CaSeO3 (space group #14) (-1.5% isotropic strain within the (010) plane) was studied in HSE06, where its calculated direct band gap equals 6.100 eV.
Ag2SiSeTe2 (space group #36) (+1.6% isotropic strain within the (100) plane) was studied in HSE06, where its calculated direct band gap equals 1.290 eV.
Within MGGAC, Al2SSe2 (space group #109) ([110] axis strained uniaxially by -1.2%) is found to have a calculated direct band gap of 3.735 eV.
Sr2HFBr2 (space group #115) was studied in PBEsol, where its calculated direct band gap equals 3.928 eV.
C22H18O2 (space group #2) (pressurized to 1 GPa) was studied in DD-r²SCANH, where its calculated direct band gap equals 4.334 eV.
Within HSE06, RbTaP2O8 (space group C2/m) (+0.5% uniaxial strain along [001]) is found to have a calculated direct band gap of 5.125 eV.
Within DD-RSH-CAM, CsCuF6 (space group R-3) (+1.5% biaxial strain in the (10-10) plane) is found to have a calculated direct band gap of 6.204 eV.
Zn2SiO4-V (space group #74) (-1.5% isotropic strain within the (001) plane) was studied in r²SCAN, where its calculated direct band gap equals 3.127 eV. As measured, unstrained Zn2SiO4 (willemite, R-3) has a band gap of 5.4 eV.
Within M06-HF, ZrTe2 (space group #122) is found to have a calculated direct band gap of 6.121 eV.
Within HSE06, Cu2TiSe2Te (space group #44) is found to have a calculated direct band gap of 1.518 eV.
GaNF (space group #12) was studied in optB86b-vdW, where its calculated direct band gap equals 3.082 eV.
AgCuInGaSe4 (space group #82) (+3% isotropic strain within the (100) plane) was studied in HSE06, where its calculated direct band gap equals 0.973 eV, its strain-induced change in total energy equals 8.101 meV per atom and its avg. in-plane stress (+ = tension) equals 1.735 GPa.
Li2UO4 (space group #65) was studied in revPBE0 (remark: doubtful: it relaxed to a cell whose proportions differ from the given one's by over 8%), where its calculated direct band gap equals 4.868 eV, its shear modulus (VRH average) equals 22.83 GPa, its Hill-averaged Young's modulus equals 58.50 GPa, its Poisson's ratio (Hill) equals 0.281, its longitudinal sound velocity vl (polycrystalline) equals 3.678 km/s and its transverse sound velocity vt of the polycrystalline aggregate equals 2.029 km/s.
BaPb4Se5 (space group Immm) was studied in HSE06, where its calculated direct band gap equals 1.536 eV.
ZnTiF6 (space group #225) (pressurized to 12 GPa) was studied in r²SCAN, where its calculated direct band gap equals 4.395 eV.
Within r²SCANh, Li3VO4 (space group I-42m) is found to have a calculated direct band gap of 5.401 eV. In the lab, Li3VO4 (Pmn21) shows an optical gap of 3.87 eV (single crystal, UV-visible transmission edge).
Within PBEsol, LaLu2TaO7 (space group #63) (-0.75% isotropic strain within the (001) plane) is found to have a calculated direct band gap of 3.607 eV.
Within HSE06, Li2AuTaSe2S2 (space group #42) (with the lattice vectors of Li2AgTaSe2S2) is found to have a calculated direct band gap of 1.835 eV and a hole conductivity effective mass (directional harmonic mean) of 0.942 mₑ.
Within TASK, SiGe (space group #187) (-0.75% isotropic strain within the (10-10) plane) is found to have a calculated direct band gap of 1.358 eV.
Within evGW@r²SCAN, NaAgO2 (space group Pmmm) is found to have a calculated direct band gap of 3.242 eV.
Cd2Al2SiGeO8F2 (space group #5) (under uniaxial strain of -2.4% in the [010] direction, other dimensions fixed) was studied in PBEsol, where its calculated direct band gap equals 2.842 eV.
Within r²SCAN+D4, AgAl3Bi2Se2 (space group #115) (remark: doubtful: the gap is so narrow that the bands may be crossed or inverted) is found to have a calculated direct band gap of 0.142 eV.
Within GW (G0W0@r²SCAN), Sn3S5Se (space group #146) is found to have a calculated direct band gap of 2.437 eV.
gurimite (Ba3V2O8) (-1% isotropic strain within the (0001) plane) was studied in LDA, where its calculated direct band gap equals 3.973 eV. When unstrained Ba3V2O8 (R-3m) is measured, the band gap is 3.8 eV (powder, diffuse reflectance).
Within r²SCAN, Na2TlPO4 (space group I-42m) is found to have a calculated direct band gap of 4.015 eV.
Within HSE06, Cu3AgCd2Si2O4Te4 (space group #5) is found to have a calculated direct band gap of 1.774 eV.
Within r²SCAN0, C6H8N2O2 (space group #14) (-1% isotropic strain within the (010) plane) is found to have a calculated direct band gap of 4.177 eV.
Within r²SCAN+D3(BJ), C5F2BrI2N (space group #14) (with the lattice vectors of C5H2BrI2N) is found to have a calculated direct band gap of 2.872 eV.
Within DD-r²SCANH, C12H8AgN5Te3 (space group #5) is found to have a calculated direct band gap of 1.778 eV.
ZnGaAsS (space group R3m) (+1.6% biaxial strain in the (0001) plane) was studied in PBEsol, where its calculated direct band gap equals 0.857 eV.
Within SCAN+rVV10, LaSH (space group #187) is found to have a calculated direct band gap of 2.899 eV.
Within r²SCAN, Ga7PAs6 (space group #160) is found to have a calculated direct band gap of 1.069 eV.